First-principles data

compound, symmetry, method, computed electronic band gap [eV], measured
Ag3BiS3, P-1, HSE06, 1.79, -
Co2AsO6, C2/m, r²SCAN, 0.13, -
HgAu2SnSe4, I222, HSE06, 1.39, -
Sr6Lu17AgO32, Pm, HSE06, 4.89, -
K2NaAs, P63/mmc, r²SCAN+rVV10, 0.62, -
NaMnP, P4/nmm, HSE06, 1.65, -
LaWN3, Pna21, r²SCANh, 1.51, LaWN3 (R3c): band gap 1.2 eV (powder)
Na2ZnCl4, I-4, r²SCAN+rVV10, 5.10, -